half-Heusler ScPdSb (space group F-43m, cubic); PBEsol (remark: without LO-TO splitting); ω_max(Γ): 218 cm^-1
yttrium(III) nitride (space group P63/mmc, hexagonal); PBEsol (remark: without LO-TO splitting); ω_max(Γ): 438 cm^-1
Mg2 Nb2 Zr1 (space group I4/mmm, tetragonal), on the lattice of Mg2Hf2Zr; PET-OMAD-S (machine-learned potential) (remark: without LO-TO splitting); ω_max(Γ): 185 cm^-1
ordered CdS0.6Se0.4 (space group I-4m2, tetragonal), -2% uniaxial strain along [001]; HSE06 (remark: without LO-TO splitting); ω_max(Γ): 280 cm^-1
Cl6 Li2 Re1 (space group R-3, rhombohedral); HSE06+D3(BJ) (remark: without LO-TO splitting); ω_max(Γ): 355 cm^-1
In2Ga3P3Sb2 (space group R3m); r2SCAN (remark: without LO-TO splitting); ω_max(Γ): 360 cm^-1
Ca1 S4 Se1 Zn4 (space group R3m, rhombohedral); PET-OMAD-S+D3(BJ) (machine-learned potential) (remark: without LO-TO splitting); ω_max(Γ): 392 cm^-1
ordered HgS0.4Se0.2Te0.4 (space group R3m, rhombohedral); PBEsol (remark: without LO-TO splitting); ω_max(Γ): 258 cm^-1
Au2 In1 Zr3 (space group P4/mmm, tetragonal); HSE06 (remark: without LO-TO splitting); ω_max(Γ): 185 cm^-1
N4 V2 Zn1 (space group Fd-3m, cubic), on the lattice of ZnTa2N4; r2SCAN (remark: without LO-TO splitting); ω_max(Γ): 646 cm^-1
In1 Na1 O4 Sn1 (space group I-4, tetragonal); r2SCAN (remark: without LO-TO splitting); ω_max(Γ): 731 cm^-1
Mo1 Ni1 O3 (space group R-3, rhombohedral), -1% biaxial strain in the (0001) plane; r2SCAN (remark: without LO-TO splitting); ω_max(Γ): 679 cm^-1
Ni1 Pd2 Ti1 (space group P4/mmm, tetragonal); PET-OMat-S (machine-learned potential) (remark: without LO-TO splitting); ω_max(Γ): 220 cm^-1
In1 Na1 S2 (space group R3m, rhombohedral); PET-OMat-S (machine-learned potential) (remark: without LO-TO splitting); ω_max(Γ): 271 cm^-1; vs measured: In1 Na1 S2 (rhombohedral layered, R-3m): highest zone-centre phonon = 293 cm⁻¹ (film, 300 K, Raman)
stannic selenide (space group Fdd2, orthorhombic); r2SCAN (remark: without LO-TO splitting); ω_max(Γ): 262 cm^-1
Li2 Sr1 (space group P6/mmm, hexagonal); PBEsol (remark: without LO-TO splitting); ω_max(Γ): 289 cm^-1
ordered Cd0.2Zn0.8S0.8Se0.2 (space group I-4m2, tetragonal); r2SCAN (remark: without LO-TO splitting); ω_max(Γ): 324 cm^-1
I5 In2 Rb3 (space group C2/m, monoclinic); PBEsol (remark: without LO-TO splitting); ω_max(Γ): 86 cm^-1
As1 S1 Si1 (space group P-1, triclinic), +2.4% uniaxial strain along [100]; rVV10 (remark: without LO-TO splitting); ω_max(Γ): 499 cm^-1
Ge6 Nb1 Ti2 (space group C222, orthorhombic); PET-MAD-S 1.6 (machine-learned potential) (remark: without LO-TO splitting); ω_max(Γ): 280 cm^-1
chi-WCo3, -1% uniaxial strain along [0001]; PET-OMat-S (machine-learned potential) (remark: without LO-TO splitting); ω_max(Γ): 306 cm^-1
Ba2 S3 Y1 (space group P-3m1, trigonal); PBEsol (remark: without LO-TO splitting); ω_max(Γ): 254 cm^-1
Hf1 Mg1 N2 (space group P3m1, trigonal); PBEsol (remark: without LO-TO splitting); ω_max(Γ): 677 cm^-1
Ca4AsP11 (space group P1), -2% biaxial strain in the (100) plane; PBEsol (remark: without LO-TO splitting); ω_max(Γ): 459 cm^-1
In1 O4 Sc1 Zn1 (space group Imma, orthorhombic); PBEsol (remark: without LO-TO splitting); ω_max(Γ): 599 cm^-1
C2 In1 P1 Ta4 (space group P-6m2, hexagonal); PBEsol (remark: without LO-TO splitting); ω_max(Γ): 666 cm^-1
ZrSi2 (space group Cmcm), +3% uniaxial strain along [100], other dimensions held; PET-OMat-S (machine-learned potential) (remark: without LO-TO splitting); ω_max(Γ): 402 cm^-1
Ca1 Si1 Sr1 (space group F-43m, cubic); PBEsol (remark: without LO-TO splitting); ω_max(Γ): 200 cm^-1
Cd2 Co4 In1 Mn1 (space group Pmmm, orthorhombic); SevenNet-l3i5 (machine-learned potential) (remark: doubtful: it relaxed to a cell whose proportions differ from the given one's by over 8%; without LO-TO splitting); ω_max(Γ): 235 cm^-1
MgCdTe2 (space group I-42d); r2SCAN (remark: without LO-TO splitting); ω_max(Γ): 257 cm^-1
Al3 B1 N2 P2 (space group P-4m2, tetragonal); r2SCAN (remark: without LO-TO splitting); ω_max(Γ): 730 cm^-1
Cs2 Hg1 Pb1 Se4 (space group I-4, tetragonal); HSE06 (remark: without LO-TO splitting); ω_max(Γ): 196 cm^-1